First-principles data

HfZr2CN2 in Immm, (010) surface, 9.2 Å film by PBE => surface formation energy 1.45 J/m²
Al3NiPtTi in #38, (010)-oriented surface, film 3.9 angstroms in thickness by PBEsol => mean nearest-neighbour (NN) spacing 2.499 Å, film thickness t from the outermost nuclear positions 2.423 Å, minimum interatomic distance 2.420 Å
Sn3Ge5 in Amm2, neutral Ge vacancy (site 3 of 4), 32-atom cell, Ge-rich by MACE-MPA-0 (machine-learned potential) => ΔEf 0.88 eV
CaAl2C2 in P2/m by PBE => cell volume per atom 14.8 Å^3/atom
In6SSe5 in #8, 2D slab, 2L by rev-vdW-DF2 => calculated energy band gap 0.95 eV
Si2CGe in P3m1, (11-20) surface, 3.4 Å film by PBEsol => mean nearest-neighbour (NN) spacing 1.921 Å, film thickness t from the outermost nuclear positions 2.862 Å, minimum interatomic distance 1.768 Å
β-NOTa in #14, (001)-oriented surface, film 5.2 angstroms in thickness by PBE0@PBE => calculated energy band gap 3.75 eV [experiment: bulk NOTa (P21/c): optical gap 2.4 eV (at an unstated temperature, by diffuse reflectance)]
As3Ga2In in #36, (010)-oriented surface, film 10.6 angstroms in thickness by PET-OMAD-S (machine-learned potential) => surface formation energy 0.53 J/m²
Li4BrCl3 in Pm-3m by PBE => crystal density 2.463 g/cm^3, mean nearest-neighbour (NN) spacing 2.622 Å, cell parameter a 5.245 Å, mean Cl–neighbor distance (6 nearest neighbors) 2.622 Å, mean Br–neighbor distance (6 nearest neighbors) 2.622 Å
HfN4Zr3 in #65 by PBEsol => N(E) within ~0.4 eV of EF 0.330 states/eV per atom
GeLaPt2Si in #129, (100)-oriented surface, film 4.4 angstroms in thickness by PBE => electron work function 4.08 eV
Ba2SrSn3O9 in P4/mmm, Ga substituting for Sn (site 1 of 2), 1 in 6 by LAK (remark: doubtful) => total spin moment per cell 1 μ_B
GeNiPtSi in #31 by r2SCAN => cell volume per atom 14.3 Å^3/atom
marcasite-type iron diphosphide, (010)-oriented surface, film 16.8 angstroms in thickness by HSEsol (remark: doubtful: the step to a band edge, which was taken from another method's bands, may not hold here) => E_vac − E_VBM 5.86 eV
Al3AsGa2P4 in #8 by HSE06@PBE => calculated energy band gap 2.21 eV
SSeZn2 in #26, (010)-oriented surface, film 13.7 angstroms in thickness by PBE => E_vac − E_VBM 5.69 eV